Simulation summary

double perovskite LiLa2RuO6 was studied in PBEsol, where its cell volume per atom equals 12.0 Å^3/atom. Experiment gives it a volume of 12.20 Å³/atom (diffraction).
Ta2Nb7 in C2/m was studied in r2SCAN, where its cell volume per atom equals 18.0 Å^3/atom.
Within PET-OMat-S (machine-learned potential), Fe2Se3 (ferric selenide) in R-3, #148 is found to have a cell volume per atom of 17.3 Å^3/atom.
Within r2SCAN, Sr2TaNO3 in Immm, #71 is found to have a cell volume per atom of 14.8 Å^3/atom.
Within HISS, Na2VS2F in C2/m, #12 is found to have a cell volume per atom of 16.5 Å^3/atom.
Within PBEsol, CoNi3GeSi3 in Pm, #6 is found to have a cell volume per atom of 12.0 Å^3/atom.
Sr2RhZnN in P4/mmm, #123 was studied in PBEsol, where its cell volume per atom equals 21.4 Å^3/atom.
Within PBEsol, Ba5Mg in P4/mmm, #123 is found to have a cell volume per atom of 52.2 Å^3/atom.